r2SCAN predicts that bismuth dioxide (P4₂/mnm) has a mean atomic volume of 15.3 A^3/atom. As measured, BiO2 (P21/m) has a volume of 23.80 Å³/atom (298 K, diffraction).
r2SCAN predicts that LiGeTaO₅ (Cc) has a mass density of 6.85 g/cm³, an energy above the convex hull of competing phases of 85 meV per atom and a crystal binding energy relative to isolated atoms of 5.89 eV per atom.
r²SCAN+rVV10 gives AgTe₃ (Im3̄m) a mean atomic volume of 28.0 A^3/atom. When AgTe3 (R3m) is measured, the volume is 28.44 Å³/atom (diffraction).
r²SCAN+rVV10 predicts that Tl2PdI4Br2 (P21/c) has a mass density of 6.55 g/cm³, an energy above the convex hull of competing phases of 14 meV per atom and a crystal binding energy relative to isolated atoms of 2.50 eV per atom.
the RPA on formation and cohesion (on PBE's orbitals) predicts that CeNH (P4/nmm) has an energy of formation from the elements within the RPA of -1.03 eV per atom.
DD-r²SCANH with spin-orbit coupling predicts that NaAcO₂ (R3̄m) has a calculated E_gap of 5.15 eV.
r²SCAN+U predicts that strontium molybdate(IV) (P2₁/m) has a net magnetization of 0.00 Bohr magnetons per atom.
HSE06 gives Li3PS4 (Pmn21) a mean atomic volume of 19.7 A^3/atom.
r²SCAN+rVV10 predicts that CsTlF3 (C2/m) has a mass density of 6.17 g/cm³, an energy above the convex hull of competing phases of 0 meV per atom and a crystal binding energy relative to isolated atoms of 3.64 eV per atom.
PBE predicts that Zr₃B₂N₂ (R3̄m) has a mean atomic volume of 11.3 A^3/atom.
r²SCAN fit to orders predicts that NiFeSe4 (P21/c) (transition: Néel) has a Néel temperature in the mean-field approximation from a fit to the energies of magnetic configurations of 630 K, a Weiss constant from a fit to ordered spin states of -6 K, a magnon bandwidth W from a fit to the energies of magnetic configurations of 216 meV and a spin-wave velocity vsw from exchange constants fitted to different magnetic orders of 81.5 km/s.
r²SCAN+U predicts that CoFeGaO4 (P4122) (remark: the magnetic order is undecided) has a largest atomic magnetic moment of 4.00 μ_B, a saturation magnetic polarisation Js of 1.27 T and a ferromagnetic stabilization energy relative to the lowest competing magnetic order of 0.0 meV per magnetic atom. Experimentally, CoFeGaO4 (spinel, Fd-3m) has a saturation moment per atom of 0.439 μB (quenched).
HSE06 gives Rb₃GeSe₃ (C2/m) a calculated minimum direct energy gap of 2.80 eV.
r2SCAN gives Ba2YbReO6 (Fm-3m) (remark: the magnetic order is undecided) a largest atomic magnetic moment of 0.73 μ_B, a saturation magnetic polarisation Js of 0.08 T and an absolute spin polarisation at the Fermi level of 100 %.
HSE06 gives IrSbP (P2₁/c) a calculated minimum direct energy gap of 1.52 eV.
r2SCAN gives LiMoF₄ (I4₁md) a mass density of 4.14 g/cm³ and a crystal binding energy relative to isolated atoms of 4.57 eV per atom.
r²SCAN+rVV10 predicts that Cs₂VF₆ (P6₃mc) (remark: the magnetic order is undecided) has a net magnetization of 0.11 Bohr magnetons per atom.
r²SCAN+rVV10 gives Nd2(OH)6·3H2O (Pmn21) (remark: 4f moments left out) a net magnetization of 0.00 Bohr magnetons per atom.
r2SCAN predicts that K2GeO2S (C2/m) has a ΔEf of -1.64 eV per atom.
r2SCAN predicts that Na₂Pd₂O₃ (P1̄) has a mean atomic volume of 12.6 A^3/atom.
r2SCAN predicts that WRe₂C (P3m1) has a net magnetization of 0.00 Bohr magnetons per atom.
PBE gives Tc₂Pt (P6̄2m) a mass density of 14.77 g/cm³, an energy above the convex hull of competing phases of 83 meV per atom, a crystal binding energy relative to isolated atoms of 6.61 eV per atom and a D(EF) of 0.87 per eV per atom.
HSE06 gives cubic perovskite cesium cadmium fluoride a mean atomic volume of 18.3 A^3/atom.
G0W0 from r²SCAN (with r²SCAN's spin-orbit coupling added) gives vacancy-ordered double perovskite cesium tellurium chloride (Fm3̄m) a calculated lowest direct energy gap at the G0W0 level including spin–orbit interaction of 4.53 eV and a smallest vertical gap minus band gap by single-shot GW including spin-orbit effects of 0.24 eV.
r²SCAN+U predicts that ferric arsenate (Cmcm) has a mass density of 4.62 g/cm³. Experiment gives FeAsO4 (monoclinic, P21/c) a density of 4.32 g/cm³ (single crystal, specific gravity).
r²SCAN+U+rVV10 gives Fe2OCl4 (C2/c) a ΔEf of -1.11 eV per atom.
r²SCAN+rVV10 predicts that indium(III) telluride (R3m) has a mean atomic volume of 34.1 A^3/atom. In the lab, In2Te3 (F-43m) shows a volume of 35.18 Å³/atom (diffraction).
r²SCAN+U gives Rb₃Fe₂O₅ (Cm) a calculated E_gap of 0.47 eV.
r²SCAN+U predicts that Li₂CoO₃ (C2/m) has a net magnetization of 0.83 Bohr magnetons per atom.
PBE gives dicalcium plumbide (Pnma) a mass density of 4.81 g/cm³, an energy above the convex hull of competing phases of -78 meV per atom, a crystal binding energy relative to isolated atoms of 2.81 eV per atom and a D(EF) of 0.046 per eV per atom.
HSE06 gives thorium nitride fluoride (P6₃mc) a net magnetization of 0.00 Bohr magnetons per atom.
HSE06 predicts that AcNbO4 (I41/a) has a ΔEf of -3.26 eV per atom.